Compound	Space group	expt.	Method	Result
TlKO₂	R3̄m	-	QSGW	calculated band gap E_g 2.97 eV
Rh₃Zn	I4/mmm	-	r2SCAN	V/N 13.6 A^3/atom
rock-salt barium selenide	-	volume 35.94 Å³/atom (diffraction)	PET-OMAD-S (machine-learned potential)	V/N 35.3 A^3/atom
InNaS₂	R3m	InNaS2 (R-3m): volume 20.76 Å³/atom (diffraction)	PBEsol	V/N 21.1 A^3/atom